compound & space group & case & functional & remark & result & expt. \\
\hline
Li$_{2}$CdCl$_{2}$Br$_{2}$ & Cmmm & - & hybrid DFT (HSE06) & - & Debye temperature from elastic wave velocities 180.4 K & - \\
WRu$_{3}$Al$_{2}$ & P4/mmm & (100) in-plane biaxial strain of -2% & DFT (PBEsol) & - & electronic density of states near the Fermi level (within about 0.2 eV) 0.500 states/eV per atom; ⟨σ$_{∥}$⟩ (tension positive) -7.324 GPa & - \\
BaSnP2O8 & C2/m & - & CHGNet 0.3.0+D3(BJ) (machine-learned potential) & - & volume per atom 14.1 Å^3/atom & volume = 14.13 Å³/atom (293 K, diffraction) \\
HfAg$_{2}$In & Fm-3m & - & DFT (PBEsol) & doubtful: two programs disagree under PBEsol & electrical resistivity at 300 K 18.0 micro-ohm cm & - \\